Calculated properties

[a Pourbaix diagram (r²SCAN, with tabulated energies of ions and oxides)] SnCd2Ni3 (space group Fmm2, No. 42), pH: 5: driving force to decompose in water at pH 5 and 0 V = 0.35 eV per atom, share of its atoms other than O and H that dissolve or leave as gas at pH 5 and 0 V = 83 %, volume of the solids with oxygen that it turns into at pH 5 and 0 V, over its own = 0.4